Within r²SCAN, SSe₂Zn₃ (space group I4̄m2, #119) is found to have a lattice constant a of 3.940 Å, a lattice constant c of 16.71 Å, a density of 4.943 g/cm³, a mean distance to the nearest neighbour of 2.400 Å and a mean distance from Zn to its 4 nearest neighbours of 2.413 Å. Within r²SCAN, Co₄Cu₃Ni (space group P2, #3) is found to have a density of states within about 0.4 eV of the Fermi level of 0.790 states/eV per atom, a spin polarisation near the Fermi level of -64.16 % and a largest spin moment on one atom of 2.019 μB. A freestanding sheet of MoSe₂ (2L, θ = 180°, Se atop Se) was studied in HSE06@PBE, where its electron affinity equals 3.52 eV. Within r2SCAN+D3(BJ), NbMoS4 (space group Cm) is found to have a mean distance from S to its 3 nearest neighbours of 2.432 Å. Within DFT-LDA, Ge₂W (space group I4/mmm, #139) is found to have an energy of formation of -0.03 eV/atom. Within r²SCAN, SnTi₂ (space group P6₃/mmc, #194) is found to have a density of states within about 0.4 eV of the Fermi level of 0.732 states/eV per atom. GePdPtSi (space group Pm, #6) was studied in MACE-MPA-0 (machine-learned potential), where its shear modulus (Hill average) equals 53.37 GPa, its Young's modulus (Hill average) equals 143.0 GPa and its highest zone-centre vibration of the computed cell equals 332.9 cm⁻¹. AlGaP₂ (space group P3m1, #156) (superlattice period 4 + 4) was studied in GGA-PBE, where its volume equals 20.9 Å³/atom. A freestanding sheet of SSeW (double layer, interlayer rotation 180°, S at the Se top site) was studied in DFT-LDA (remark: doubtful), where its ionization energy equals 4.68 eV. Within PBE+D3(BJ), ISSb (space group Pnma, #62) (remark: doubtful) is found to have a hole mass (harmonic mean over directions) of 0.587 m_e. Within BLYP+D3, a freestanding sheet of GaInS₂ (remark: doubtful) is found to have an ionization energy of 6.20 eV. CoCuNi₂ (space group P3m1, #156) was studied in GGA-PBEsol, where its density of states within about 0.4 eV of the Fermi level equals 1.179 states/eV per atom, its spin polarisation near the Fermi level equals -61.58 % and its largest spin moment on one atom equals 1.642 μB. HfRe₂V₂Zr (space group Pmma, #51) (superlattice period 2 + 2) was studied in BLYP, where its density of states within about 0.4 eV of the Fermi level equals 0.707 states/eV per atom. Within AM05, AgCuIn₂Se₄ (space group I4̄, #82) is found to have a volume of 26.6 Å³/atom. PdRuNi2Ge2Si2 (space group Pm) (1 + 1 superlattice) was studied in DFT-LDA, where its volume equals 13.3 Å³/atom. A freestanding sheet of BiSbSeTe₂ (two monolayers in the same orientation, tellurium above selenium) was studied in PBE+D3(BJ), where its calculated smallest direct gap equals 0.487 eV. Within GGA-PBEsol, HfO₈Si₂Ti (space group Cmmm, #65) (superlattice period 2 + 2) is found to have a volume of 9.6 Å³/atom. Within rev-vdW-DF2, a sheet of GeSb2S4 (two layers, parallel, S over Ge) (remark: doubtful) is found to have a work function of 6.19 eV. Within r²SCAN, MoSSeTi (space group P3m1, #156) is found to have a volume of 15.7 Å³/atom. A freestanding sheet of SSeSn (double layer, interlayer rotation 180°, Se at the S top site) was studied in r2SCAN+D3(BJ), where its lattice constant a equals 3.736 Å, its mean distance to the nearest neighbour equals 2.626 Å, its height between the outermost atoms equals 9.903 Å and its spacing of the two layers' centres equals 6.859 Å. Cu₆N₂PdRh (space group P4/mmm, #123) (superlattice period 2 + 2) was studied in MACE-MPA-0 (machine-learned potential), where its volume equals 11.6 Å³/atom. Within DFT-LDA, TaNbCN (space group P3m1) (3 + 3 superlattice) (remark: doubtful: it includes the strain energy of another functional's geometry) is found to have an energy of formation of -0.94 eV/atom. As₂LaRh₂Y (space group Imm2, #44) (superlattice period 1 + 1) was studied in r²SCAN, where its density of states within about 0.4 eV of the Fermi level equals 0.506 states/eV per atom. Within GW (G₀W₀@PBE), Al₂GaInP₄ (space group Pm, #6) (superlattice period 1 + 1) is found to have a calculated band gap of 2.05 eV. CrN (space group P63/mmc) was studied in DFT-LDA, where its energy of formation equals -0.98 eV/atom. As measured, CrN (face centred cubic, Fm-3m) has a formation enthalpy of -125 kJ/mol, or -0.648 eV/atom. Ga₂InN₃ (space group P3m1, #156) was studied in AM05, where its hole mass (harmonic mean over directions) equals 0.218 m_e. Within GGA-PBE, AgS₂Ta (space group P6₃mc, #186) is found to have a density of states within about 0.4 eV of the Fermi level of 0.174 states/eV per atom. AlInN₂Ti₄ (space group P3̄m1, #164) (superlattice period 2 + 2) was studied in r²SCAN, where its density of states within about 0.4 eV of the Fermi level equals 0.451 states/eV per atom. A freestanding sheet of SeTeZr (bilayer, parallel stacking, Te above a hollow site) was studied in DFT-LDA (remark: doubtful), where its electron affinity equals 5.44 eV. Ag (space group C2/m, #12) was studied in GGA-PBE, where its volume equals 17.8 Å³/atom. Experiment gives Ag (Fm-3m) a volume of 16.87 Å³/atom (diffraction). Within MACE-MPA-0 (machine-learned potential), Mg2CdP2 (space group P-4m2) is found to have a shear modulus (Hill average) of 28.82 GPa, a Young's modulus (Hill average) of 74.89 GPa, an elastic constant C11 of 112.5 GPa, an elastic constant C12 of 30.60 GPa, an elastic constant C13 of 38.26 GPa and an elastic constant C33 of 121.6 GPa. Within DFT-LDA, CoNi₃Si₈ (space group C2/m, #12) is found to have a mean distance from Si to its 4 nearest neighbours of 2.306 Å.